Calculated properties

CsO₁₂Se₂Ta₃ [No. 164] / vdW-DF2 / volume per atom: 16.7 Å3/atom; vs measured: volume = 15.47 Å³/atom (293 K, diffraction)
fcc Pt / r2SCANh / volume per atom: 15.2 Å3/atom; vs measured: volume = 15.09 Å³/atom (diffraction)
HoPt$_{2}$ [#227] / revPBE+D3 / volume per atom: 18.0 Å3/atom; vs measured: volume = 18.23 Å³/atom (diffraction)
BaCuTeF [#129] / revTPSS / volume per atom: 22.5 Å3/atom
PrAlO$_{3}$ [#167] / r2SCAN meta-GGA / volume per atom: 10.8 Å3/atom; vs measured: volume = 10.78 Å³/atom (diffraction)
1T-TiSe2 [P-3m1] / HSE06 hybrid DFT / volume per atom: 24.4 Å3/atom; vs measured: volume = 21.60 Å³/atom (diffraction)
CeRh3 [Pm-3m] / r2SCANh / volume per atom: 16.2 Å3/atom; vs measured: volume = 16.28 Å³/atom (diffraction)
NiTa2O6 [P42/mnm] / BLYP / volume per atom: 11.9 Å3/atom; vs measured: volume = 11.33 Å³/atom (diffraction)
ErAu2 [I4/mmm] / r2SCAN+D4 / volume per atom: 20.0 Å3/atom; vs measured: volume = 19.94 Å³/atom (diffraction)
rhombohedral perovskite CsGeBr$_{3}$ / HSE06 hybrid DFT / volume per atom: 38.5 Å3/atom
hexagonal Ti$_{5}$Si$_{3}$ / vdW-DF3-opt2 / volume per atom: 15.2 Å3/atom; vs measured: volume = 15.57 Å³/atom (diffraction)
Th$_{3}$N$_{4}$ [#166] / rVV10 / volume per atom: 17.5 Å3/atom; vs measured: volume = 16.94 Å³/atom (diffraction)